Simulation summary

## CuScW2O8 in P-1, (1-11) surface, ending in O over O and O, from the bulk band edges
HSE06 results
E_vac − E_VBM: 6.59 eV

## ZrCu2F8 in I222, (011) slab, F termination above CuF, from the bulk band edges
r²SCAN results
E_vac − E_VBM: 8.19 eV

## Cd2TeS in I-42d, (102) surface, ending in Cd over Cd2Te2S2, from the bulk band edges
HSE06 results
E_vac − E_VBM: 6.03 eV

## Cu2Ga2TeSe3 in C2, (11-1) surface, ending in Cu over GaSe2, from the bulk band edges
r²SCAN results
E_vac − E_VBM: 4.97 eV

## IrCoSr3O6 in R-3c, (01-12) slab, a half layer of SrCo termination above O, from the bulk band edges
r²SCAN results
E_vac − E_VBM: 2.74 eV

## calcium titanate (CaTiO3) in Cmcm, (001) slab, O termination above Ti2O2, from the bulk band edges
r²SCAN results
E_vac − E_VBM: 6.63 eV

## AlZn2AgSe4 in I-42m, (001) slab, a half layer of Zn termination above 2 Se, from the bulk band edges
r²SCAN results
E_vac − E_VBM: 5.67 eV

## MgS in R3m, (01-12) surface, ending in half a plane of S over Mg, S, Mg and S, from the bulk band edges
HSE06 results
E_vac − E_VBM: 7.40 eV

## GaBa3Sb3 in Pnma, (010) slab, 2 Ba termination above 2 Sb, from the bulk band edges
HSE06 results
E_vac − E_VBM: 3.51 eV

## trirutile zinc tantalate, (001) slab, a half layer of ZnO2 termination above Ta, from the bulk band edges
HSE06 results
E_vac − E_VBM: 7.77 eV

## Zn2MnTe3 in Cc, (010) surface, ending in ZnMnTe2 over ZnMnTe2, from the bulk band edges
HSE06 results
E_vac − E_VBM: 5.86 eV

## Ti2Pt2GaSb in I-42d, (001) surface, ending in half a plane of Pt over Ti2GaSb, from the bulk band edges
HSE06 results
E_vac − E_VBM: 4.86 eV

## chalcopyrite zinc tin phosphide, (110) slab, P termination above ZnSn, from the bulk band edges
r²SCAN results
E_vac − E_VBM: 5.35 eV
expt.: ZnSnP2 (I-42d): ionisation energy 5.2 eV

## trigonal selenium in P3_121, (11-20) slab, 2 Se termination above Se, from the bulk band edges
r²SCAN+rVV10 results
E_vac − E_VBM: 5.17 eV
expt.: Se (P3121): ionisation energy 6 eV (photoemission threshold)

## ordered Mg0.75Cd0.25Te in P-43m, (210) slab, a half layer of Mg termination above a half layer of Te, Mg (out of MgCd) and 2 Te, from the bulk band edges
r²SCAN+rVV10 results
E_vac − E_VBM: 6.30 eV

## Sr3HfTi2O9 in P-3m1, (10-10) surface, ending in half a plane of O over SrTiO, 2 O and SrHfO, from the bulk band edges
HSE06 results
E_vac − E_VBM: 7.45 eV

## VCu3Ba2S6 in C2/c, (100) slab, Ba termination above 3 S, from the bulk band edges
HSE06 results
E_vac − E_VBM: 4.78 eV

## Ag2SrGeF8 in P2/m, (001) slab, 3 F termination above SrGe, from the bulk band edges
HSE06 results
E_vac − E_VBM: 7.50 eV

## Ag2ZnSiO4 in Pc, (10-1) surface, ending in O over 2 O, from the bulk band edges
HSE06 results
E_vac − E_VBM: 7.22 eV

## NbK3S4 in Pnma, (010) slab, K termination above S, from the bulk band edges
HSE06 results
E_vac − E_VBM: 4.82 eV

## RbGd2CuSe4 in Cmcm, (011) surface, ending in Se over Rb and Gd, from the bulk band edges
HSE06 results
E_vac − E_VBM: 4.43 eV

## SnCrGaO6 in P4_2nm, (101) slab, O termination above GaO, from the bulk band edges
r²SCAN results
E_vac − E_VBM: 7.83 eV

## BiSbTe3 in P21/m, (100) surface, ending in Te over SbTe, from the bulk band edges
HSE06 results
E_vac − E_VBM: 5.22 eV

## GaRh2Nb2Sb in I-42d, (101) slab, a half layer of Rh termination above NbSb, Rh and NbGa, from the bulk band edges
r²SCAN results
E_vac − E_VBM: 4.37 eV